Simulation summary

rhombohedral AlLaO3 | r²SCAN | a-axis length: 5.368 Å | cell length c: 13.11 Å | crystal density: 6.513 g/cc | ⟨d_NN⟩: 2.027 Å | minimum atomic pair distance r_min: 1.903 Å [lab value: a = 3.778 Å (perovskite, pseudocubic one-formula cell), density 6.532 g/cm³ (perovskite, from unit-cell volume)]
ordered W0.5Mo0.5SeTe (space group P3m1), I_Se defect (next to 3 W), 1 out of 8 | PBE+D3(BJ) | a-axis length: 3.393 Å | cell length c: 13.31 Å | average distance from the dopant site to its 3 nearest neighbors: 2.748 Å | ΔV/V (per-atom volumes): 1.185 %
Ti2LaKO6 (space group Amm2) | PBE | a-axis length: 7.860 Å | lattice parameter b: 5.586 Å | cell length c: 5.606 Å | crystal density: 4.989 g/cc | ⟨d_NN⟩: 2.066 Å | avg. distance from K to its 12 NNs: 2.873 Å
ordered Ge0.5Si0.5O2 (space group P21) | PBEsol | a-axis length: 4.994 Å | lattice parameter b: 5.033 Å | cell length c: 7.034 Å
ordered Sn0.5Ge0.5C (space group P3m1), Ga_Ge defect (site 2 of 2), 1 out of 8 | PBE | a-axis length: 3.430 Å | cell length c: 11.27 Å | average distance from the dopant site to its 4 nearest neighbors: 2.102 Å | ΔV/V (per-atom volumes): 0.247 %
ScAsSe2Te (space group R3m) | PBE+D3(BJ) | a-axis length: 3.873 Å | cell length c: 27.73 Å | crystal density: 5.605 g/cc | ⟨d_NN⟩: 2.713 Å | avg. interlayer spacing: 9.244 Å
InC (space group Fm-3m) | r²SCAN | a-axis length: 4.797 Å
K2S3 (space group Cmc21) | PBEsol | a-axis length: 7.167 Å | lattice parameter b: 10.01 Å | cell length c: 7.294 Å | crystal density: 2.214 g/cc | ⟨d_NN⟩: 2.505 Å | minimum atomic pair distance r_min: 2.093 Å [lab value: a = 7.309, b = 9.914, c = 7.473 Å (diffraction, on the paper's own axes), density 2.102 g/cm³]
SnGeSi (space group P3m1), Tl substituting for Sn (next to 4 Ge), 1 in 8 | r²SCAN | a-axis length: 4.145 Å | cell length c: 10.36 Å | average distance from the dopant site to its 4 nearest neighbors: 2.623 Å | ΔV/V (per-atom volumes): 0.109 %
ordered TiSi0.75Ge0.25 (space group Fmmm) | r²SCAN | a-axis length: 7.282 Å | lattice parameter b: 7.599 Å | cell length c: 8.556 Å
ordered Al0.5In0.5N (space group R3m) | PBEsol | a-axis length: 3.301 Å | cell length c: 16.39 Å
Al3YO6 (space group R3) | LDA | a-axis length: 4.979 Å | cell length c: 13.03 Å | crystal density: 4.733 g/cc | ⟨d_NN⟩: 1.888 Å | avg. distance from Al to its 6 NNs: 1.911 Å
Ga2BiSe4 (space group P4/nnc) | r²SCAN | a-axis length: 7.873 Å | cell length c: 12.64 Å
ordered Ga0.25Al0.75As (space group P-3m1) | PBEsol | a-axis length: 3.739 Å | cell length c: 12.07 Å | crystal density: 5.117 g/cc | ⟨d_NN⟩: 2.624 Å | minimum atomic pair distance r_min: 2.615 Å
ordered In0.5Al0.5P (space group Cm), Zn_In defect (site 3 of 3), 11.1% Zn doping | r²SCAN | a-axis length: 13.26 Å | lattice parameter b: 3.973 Å | cell length c: 11.40 Å | average distance from the dopant site to its 4 nearest neighbors: 2.407 Å | ΔV/V (per-atom volumes): -1.385 %
ordered MoSSe0.25Te0.75 (space group Cm) | PBE+D3(BJ) | a-axis length: 26.46 Å | lattice parameter b: 3.289 Å | cell length c: 5.681 Å
alpha-Si3N4, Ce_Si defect (site 1 of 2), 1 out of 12 | PBE | a-axis length: 8.000 Å | cell length c: 5.741 Å | average distance from the dopant site to its 4 nearest neighbors: 2.170 Å | ΔV/V (per-atom volumes): 5.362 %
ε-Fe3N, O_N defect, 1 out of 6 | PBE | a-axis length: 4.677 Å | cell length c: 4.319 Å | average distance from the dopant site to its 6 nearest neighbors: 1.983 Å | ΔV/V (per-atom volumes): 1.119 %
ordered In0.25Ga0.75Se0.75S0.25 (space group P3m1), Cd_Ga defect (site 1 of 3), 8.33% Cd doping | PBE+D3(BJ) | a-axis length: 3.824 Å | cell length c: 15.73 Å | average distance from the dopant site to its 4 nearest neighbors: 2.594 Å | ΔV/V (per-atom volumes): 0.471 %
GaPN2O (space group Cm) | PBEsol | a-axis length: 5.346 Å | lattice parameter b: 8.782 Å | cell length c: 5.045 Å | crystal density: 4.060 g/cc | ⟨d_NN⟩: 1.653 Å | angle between the a and c axes of the conventional cell: 91.31 deg
ordered SnS1.75Se0.25 (space group Cm) | PBE+D3(BJ) | a-axis length: 13.30 Å | lattice parameter b: 3.690 Å | cell length c: 12.77 Å | crystal density: 4.696 g/cc | ⟨d_NN⟩: 2.590 Å | angle between the a and c axes of the conventional cell: 118.6 deg
Ti2CN (space group R-3m) | PBE | a-axis length: 3.031 Å | cell length c: 14.88 Å | crystal density: 5.124 g/cc | ⟨d_NN⟩: 2.142 Å | minimum atomic pair distance r_min: 2.139 Å
NaSbO3 (space group Pm-3m) | LDA | a-axis length: 3.894 Å | crystal density: 5.420 g/cc | ⟨d_NN⟩: 2.108 Å | avg. distance from Sb to its 6 NNs: 1.947 Å [lab value: NaSbO3 (R-3): density 4.8 g/cm³ (powder, commercial grade, about 95% pure)]
AlInO3 (space group R32), Sn_In defect, 1 out of 8 | PBEsol | a-axis length: 5.209 Å | cell length c: 13.63 Å | average distance from the dopant site to its 6 nearest neighbors: 2.129 Å | ΔV/V (per-atom volumes): 0.847 %
ordered WSe1.5Te0.5 (space group P3m1), Cl_Se defect (site 2 of 3), 16.7% Cl doping | rev-vdW-DF2 | a-axis length: 3.331 Å | cell length c: 13.46 Å | average distance from the dopant site to its 3 nearest neighbors: 2.614 Å | ΔV/V (per-atom volumes): -0.852 %
Pb2CSe2 (space group I-4m2), As_C defect, 1 out of 5 | PBE+D3(BJ) | a-axis length: 4.013 Å | cell length c: 16.51 Å | average distance from the dopant site to its 4 nearest neighbors: 2.795 Å | ΔV/V (per-atom volumes): 3.542 %
Ge2Si (space group Imma), As_Ge defect (next to 4 Ge), 1 out of 20 | PBEsol | a-axis length: 3.958 Å | lattice parameter b: 3.957 Å | cell length c: 16.83 Å | average distance from the dopant site to its 4 nearest neighbors: 2.492 Å | ΔV/V (per-atom volumes): 0.221 %
NiCo4Fe5 (space group Cmmm), Mn_Fe defect (next to 4 Co and 4 Ni), 10% Mn doping | PBEsol | a-axis length: 3.944 Å | lattice parameter b: 19.76 Å | cell length c: 2.831 Å | average distance from the dopant site to its 8 nearest neighbors: 2.432 Å | ΔV/V (per-atom volumes): 0.518 %
HfSiS (space group P4/nmm), Ti substituting for Hf, under -1% of biaxial strain in the (001) plane, 1 in 8 | PBEsol | a-axis length: 3.468 Å | cell length c: 7.949 Å | average distance from the dopant site to its 9 nearest neighbors: 2.654 Å | ΔV/V (per-atom volumes): -0.652 %
ordered W0.5Mo0.5O3 (space group P4mm), N_O defect (next to 1 W), 8.33% N doping | PBE | a-axis length: 5.350 Å | cell length c: 4.050 Å | average distance from the dopant site to its nearest neighbor: 1.812 Å | ΔV/V (per-atom volumes): 0.282 %
Pt6CoHf (space group P4/mmm), Ni_Co defect, 1 out of 4 | PBEsol | a-axis length: 3.918 Å | cell length c: 7.807 Å | average distance from the dopant site to its 12 nearest neighbors: 2.742 Å | ΔV/V (per-atom volumes): -0.112 %
ordered Mg0.5Zn0.5O (space group P3m1) | PBE | a-axis length: 3.298 Å | cell length c: 20.87 Å